Simulation summary

| Crystal | Space group | System | Functional | Remark | Calculated energy gap [eV] | experimental value |
|---|---|---|---|---|---|---|
| MgCd2S3 | P-3m1 | +4.5% biaxial strain in the (0001) plane | AM05 | - | 0.72 | - |
| MoTe2 | No. 187 | - | CAM-B3LYP | - | 3.59 | MoTe2 (P63/mmc): band gap 0.94 eV (room-temperature photoluminescence) |
| RbKAuAs | No. 40 | - | DD-RSH-CAM | - | 2.06 | - |
| MgPd2Cu | No. 123 | - | r2SCAN+rVV10 | - | 0.00 | - |
| K2PdH6 | No. 225 | - | PBEsol+DMFT | - | 3.30 | - |
| Sc2InAlN4 | No. 6 | [010] axis strained uniaxially by +2% | HSE06 | - | 2.75 | - |
| ScBr2Cl | No. 12 | - | LDA | - | 2.86 | - |
| NbO | No. 221 | - | HSE03 | - | 0.00 | band gap 0 eV (NaCl type, a metal, no gap) |
| YBS3 | C2/m | +0.75% biaxial strain in the (001) plane | HSE06 | - | 2.35 | - |
| GdNi4Sn | No. 65 | - | HSE12 | - | 0.00 | - |
| Li2Ta2SeS3 | No. 156 | [1-100] axis strained uniaxially by -0.75% | HSE06 | - | 1.10 | - |
| Ta2Se | No. 129 | (001) in-plane biaxial strain of +3% | HISS | - | 0.00 | unstrained Ta2Se (P4/nmm): band gap 0 eV (a metal, no gap) |
| CdPb3Ga4O10 | No. 1 | - | r²SCAN | - | 2.65 | - |
| Hf6NiGe2 | P-62m | -1% uniaxial strain along [0001] | HSE06 | - | 0.00 | - |
| InGa3P3Sb | No. 6 | - | SCAN0 | - | 1.48 | - |
| Fr4ZnAs2 | No. 166 | - | DSH | - | 1.33 | - |
| Ti2SnS3Se3 | No. 156 | at the lattice parameters of Hf2SnS3Se3 | r2SCAN+D3(BJ) | - | 0.21 | - |
| YScAlN3 | No. 156 | [0001] axis strained uniaxially by -2% | HSE06 | - | 1.19 | - |
| ferroelectric LiTaO3 | R3c | +4.5% biaxial strain in the (0001) plane, other dimensions held | GGA-PBEsol | - | 3.47 | unstrained LiTaO3 (R3c): band gap 4.7 eV |
| Cd2HgZnSe4 | No. 8 | (001) in-plane biaxial strain of -1.6% | rVV10 | - | 0.00 | - |
| Cu2CdGeTe4 | I-42m | at 2 GPa | r2SCAN0 | doubtful | 1.50 | - |
| BiNbO4 | No. 5 | - | GGA-PBEsol | - | 2.42 | BiNbO4 (Pnna): band gap 3.08 eV (powder, diffuse reflectance) |
| Li3AlP2 | No. 72 | - | HSE06 | - | 2.12 | Li3AlP2 (Cmce): band gap 2.45 eV (powder, UV-Vis reflectance) |
| fct CoPt | - | [001] axis strained uniaxially by +2% | HSE06 | - | 0.00 | unstrained CoPt (phase not stated): band gap 0 eV (metallic, no gap) |
| Cu2O | Pn-3m | +3% uniaxial strain along [110], other dimensions held | B3LYP | - | 2.40 | unstrained Cu2O (cuprite, Pn-3m): band gap 2.17 eV |
| RhAlI6 | No. 5 | - | HSE06+D3 | - | 2.25 | - |
| In3Al3Sb2As4 | No. 156 | P = 1 GPa | revM11 | - | 5.00 | - |
| CaMg5Se6 | No. 12 | - | LDA | - | 2.00 | - |
| Re2MoS5Te | No. 8 | - | HSE06+D3(BJ) | doubtful | 0.30 | - |
| YScCTe | No. 187 | at the lattice parameters of YScCSe | HISS | - | 0.00 | - |
| SnBiO2I | No. 107 | - | DD-r2SCANH | - | 2.51 | - |
| La3Y3Zn3Al2Ga | Imm2 | - | LDA | - | 0.00 | - |